At the MACE-MPA-0 (machine-learned potential) level, BaPbTi$_{2}$O$_{6}$ in Pmm2 (remark: doubtful: it relaxed to a cell whose proportions differ from the given one's by over 8%) shows a V/N of 13.9 Å^3/atom.
According to DFT (PBE), sodium iodide in Fm$\bar{3}$m ((111) in-plane biaxial strain of -1%) has a m$_{e}$* of 0.28 m₀.
According to DFT (PBEsol), TaRuRhCo in Pmmm has a ΔH$_{f}$ of -0.34 eV per atom.
According to PBE+U, PbVP2O8 in C2/c has a magnetic moment per atom of 0.08 Bohr magnetons per atom.
According to DFT (r2SCAN), KScHf$_{2}$O$_{6}$ in Amm2 has a calculated E$_{g}$ (direct) of 4.130 eV.
At the mBJ level, CoF2 in P42/mnm (on the lattice of MnF2) shows a maximum local spin moment of 2.864 Bohr magnetons. In experiments on unstrained CoF2 (P42/mnm), the ordered moment is 2.57 μB (for Co, at a low temperature).
According to SevenNet-0 (machine-learned potential), TaFe$_{2}$ in Fd$\bar{3}$m has a polycrystalline longitudinal sound velocity of 4.227 km/s, a polycrystalline transverse sound velocity of 1.965 km/s and a θ$_{D}$ from elastic constants of 280.1 K.
At the HSE06@PBE level, Hf$_{3}$GeO$_{8}$ in Pmm2 (at 6 gigapascals) shows a calculated E$_{g}$ (direct) of 3.833 eV.
At the DFT (LDA) level, ordered Sn$_{0.5}$Ge$_{0.5}$InO$_{3}$ in R3 (remark: doubtful: it includes the strain energy of another functional's geometry) shows a ΔH$_{f}$ of -1.73 eV per atom.
At the PET-OMat-S (machine-learned potential) level, beta-platinum dioxide in Pnnm shows a V/N of 11.0 Å^3/atom.
According to DFT (PBE), MoGeSi in I4mm has a ρ$_{calc}$ of 7.527 g/cm3, a ⟨d$_{NN}$⟩ of 2.636 angstrom, a lattice parameter a of 3.277 angstrom, a c lattice constant of 8.082 angstrom and a ⟨d⟩ from the Mo site to its 10 NNs of 2.677 angstrom.
At the DFT (LDA) level, LiAg$_{2}$Sb in Fm$\bar{3}$m shows a V/N of 17.6 Å^3/atom.
According to PET-OMat-S (machine-learned potential), Pb$_{2}$ZrSnO$_{6}$ in P4mm (P4mm-type order, 67% pairs of dissimilar atoms) has an energy relative to the ordered I4mm structure of 6.641 meV atom⁻¹.
At the DFT (PBEsol) level, InPN$_{2}$ in P3m1 (with the lattice vectors of InBN$_{2}$) shows a DOS near E$_{F}$ (about ±0.2 eV) of 0.429 states/eV per atom and a mean Fermi velocity ⟨v$_{F}$⟩ of 3.288 10⁵ m/s.
According to rVV10, ordered PdTe$_{0.5}$Se$_{0.5}$S in P2$_{1}$ (at 6 gigapascals) has a calculated bandgap of 0.00 eV.
At the MACE-MPA-0+D3(BJ) (machine-learned potential) level, ordered Mg$_{0.375}$Cd$_{0.125}$Zn$_{0.5}$O in Pm shows a G$_{H}$ of 36.20 GPa, a Hill Young's modulus E$_{H}$ of 99.00 GPa, a Poisson's ratio (Voigt–Reuss–Hill average) of 0.367, a polycrystalline longitudinal sound velocity of 6.016 km/s, a polycrystalline transverse sound velocity of 2.755 km/s and a θ$_{D}$ from elastic constants of 398.2 K.
According to DFT (PBE), BiCuSeO in P4/nmm (uniaxial [100] strain of -1.6%) has a c lattice constant of 9.160 angstrom, a ρ$_{calc}$ of 8.640 g/cm3, a ⟨d$_{NN}$⟩ of 2.427 angstrom, a minimum first-shell distance around Se of 2.519 angstrom and a longest Se bond length in the first coordination shell of 2.533 angstrom. When unstrained BiCuSeO (ZrCuSiAs type, P4/nmm) is measured, the density is 8.9 g/cm³ (298 K, theoretical density from lattice parameters). When unstrained BiCuSeO (tetragonal ZrCuSiAs type, P4/nmm) is measured, a = 3.927, c = 8.928 Å (ceramic, 300 K, powder XRD).
According to DFT (PBEsol), bismuth scandate in R3c (at 5 gigapascals) (remark: without LO-TO splitting) has a highest Γ-point phonon frequency of 680 1/cm.
At the DFT (LDA) level, YSc2N3 in Cmcm (-2.25% uniaxial strain along [010], other dimensions held) shows a m$_{e}$* of 0.33 m₀.
At the DFT (r2SCAN) level, Bi$_{2}$FeAlO$_{6}$ in R$\bar{3}$ ((0001) in-plane biaxial strain of +2%) shows a magnetic moment per atom of 0.50 Bohr magnetons per atom.
At the GFN1-xTB (tight binding) level, rock-salt PbTe in Fm-3m (+1.6% biaxial strain in the (111) plane) shows a total energy per atom referenced to zero strain of 3.477 meV atom⁻¹ and an average of the two in-plane principal stresses (tension taken as positive) of 1.152 GPa.
At the DFT (LDA) level, Ti2N2ClBr in Pmm2 (biaxially strained by -0.75% in the (001) plane) shows a calculated bandgap of 0.53 eV.
At the MACE-MPA-0+D3(BJ) (machine-learned potential) level, Se$_{5}$S in C2 (remark: doubtful: it relaxed to a cell whose proportions differ from the given one's by over 8%; without LO-TO splitting) shows a highest Γ-point phonon frequency of 285 1/cm.
According to DFT (PBEsol), Sr$_{2}$PbSnO$_{6}$ in P4/mmm (remark: doubtful) has a DOS near E$_{F}$ (about ±0.2 eV) of 0.027 states/eV per atom.